When the (100) surface plane of Ca₂PdH₄ [I4/mmm] (7.0 Å thick layer) is calculated with vdW-DF-cx, the electron affinity is 3.0 eV. When a thin film exposing the (101̄0) face of Ti₂Rh₃Cu (film thickness ~7 Å, {211}-oriented with respect to the parent cubic axes, Au in place of the outermost Cu) is calculated with HSEsol, the electronic DOS in a window of about ±0.2 eV centered on the Fermi energy is 0.544 states/eV per atom. We ran MACE-MPA-0 (machine-learned potential) on the (101̄0) surface plane of Zr₃CoAl₃Sn₂ [P6̄2m] (12.1 Å thick layer) and found that its E_surf is 1.2 J/m2. When Fe substituting for Ir in IrGe4 [P3121] (1 in 6) is calculated with HSE06, the energy of substitution is 2.7 eV. We ran BEEF-vdW on the (010) surface of NaSr3Sb2H [Immm] (12.2 Å film) and found that its electron affinity is 2.8 eV. When the (101) surface plane of LiCl [P4₂/mnm] (10.1 Å thick layer) is calculated with r2SCAN, the theoretical band gap is 6.4 eV. Experimentally, bulk LiCl (Fm-3m) has a band gap of 9.4 eV. We ran r2SCAN on the Li_{Cu} defect in CaY₂Cu [P4/mmm] (1 out of 8) and found that its a-axis lattice constant is 3.557 Å, its cell parameter along the c axis is 9.303 Å, its average bond length at the dopant site (8 nearest neighbors) is 3.084 Å and its relative change in mean atomic volume is 0.801 %. We ran HSE06 on the Cl_{F} defect (2-fold site) in Zn₂SiF₈ [C2/m] (1 out of 24) (remark: doubtful: it includes the strain energy of another functional's geometry) and found that its energy of substitution is 2.5 eV. We ran rev-vdW-DF2 on RuNi₂Cu₂ [R3̄m] and found that its electronic DOS in a window of about ±0.2 eV centered on the Fermi energy is 0.863 states/eV per atom. We ran MACE-MPA-0 (machine-learned potential) on the (010) surface plane of Rb₄NiO₄ [C2/m] (12.7 Å thick layer) and found that its E_surf is 0.5 J/m2. We ran HSE06 on the Pᵢ (q = 0) defect in La₆AsP₂Te₃ [P1̄] (36-atom host supercell, chemical potentials taken from the elemental phases) (remark: doubtful: it includes the strain energy of another functional's geometry) and found that its energy of formation is 1.4 eV. When a neutral F vacancy in ScVF6 [Fm-3m] (32-atom cell) is calculated with WC, the electronic DOS in a window of about ±0.4 eV centered on the Fermi energy is 0.443 states/eV per atom, the spin polarization near EF is 100 %, the total magnetization of the cell is 9 Bohr magnetons and the maximum site-projected spin moment is 2.221 Bohr magnetons. When the (100) surface of BaVNiAs2 [I-4m2] (5.9 Å film) is calculated with r2SCAN (remark: doubtful), the E_vac − EF is 3.6 eV. We ran r2SCAN+D3(BJ) on a 2D form of SnPt₃S₈ [P2/m] (number of layers: 2) and found that its theoretical min. direct gap is 1.577 eV. We ran LDA on the (110) surface plane of ScTiO [P4/nmm] (6.6 Å thick layer) and found that its E_vac − EF is 2.7 eV. We ran PBEsol on the (010) surface of PdTeSe [P21/m] (11.7 Å film) and found that its E_vac − EF is 4.9 eV.